[DFT-HSE06] Sr(SCN)₂ (No. 15), (100) slab, top layer S, then C, from the bulk band edges: conduction band minimum below the vacuum level = 2.3 eV
[DFT-HSE06] Sr₃MnSn₂O₉ (No. 164), (101̄2) slab, top layer half a layer of O, then Sr₃MnSn₂O₃, from the bulk band edges: conduction band minimum below the vacuum level = 4.9 eV
[DFT-HSE06] MgCdS₂ (No. 115), (001) slab, top layer half a layer of Cd, then S, from the bulk band edges: conduction band minimum below the vacuum level = 3.4 eV
[DFT-HSE06] CrTaF₆ (No. 139), (101) slab, top layer 2 F, then F, from the bulk band edges: conduction band minimum below the vacuum level = 3.3 eV
[DFT-r2SCAN] Ag₃P₁₁ (No. 8), (201̄) slab, top layer Ag, then P, from the bulk band edges: conduction band minimum below the vacuum level = 4.0 eV
[DFT-r2SCAN] BaAu₂O₄ (No. 88), (001) slab, top layer half a layer of O, then Ba, from the bulk band edges: conduction band minimum below the vacuum level = 3.6 eV
[r2SCAN+rVV10] NaCl-type SrTe, (110) slab, top layer SrTe, then SrTe, from the bulk band edges: conduction band minimum below the vacuum level = 2.7 eV [measured: SrTe (Fm-3m): electron affinity = 2.4 eV (temperature dependence of conductivity and thermionic emission)]
[r2SCAN+U] BaFe₂(P₂O₇)F₂ (No. 59), (021) slab, top layer O (out of OF), then 2 O, F (out of OF) and P, from the bulk band edges: conduction band minimum below the vacuum level = 3.2 eV
[DFT-r2SCAN] C40 CrSi₂ (No. 180), (101̄1) slab, top layer half a layer of Si, then Si, from the bulk band edges: conduction band minimum below the vacuum level = 4.2 eV
[DFT-r2SCAN] CuAu-ordered InGaP2 (P-4m2), (100) surface, ending in GaP over InP, from the bulk band edges: conduction band minimum below the vacuum level = 4.2 eV
[DFT-r2SCAN] Cu₂ZnSiTe₃S (No. 8), (110) slab, top layer half a layer of Zn, then Te, from the bulk band edges: conduction band minimum below the vacuum level = 4.3 eV
[r2SCAN+U] NiFeO(PO₄) (No. 62), (010) slab, top layer half a layer of Ni, then O, from the bulk band edges: conduction band minimum below the vacuum level = 4.5 eV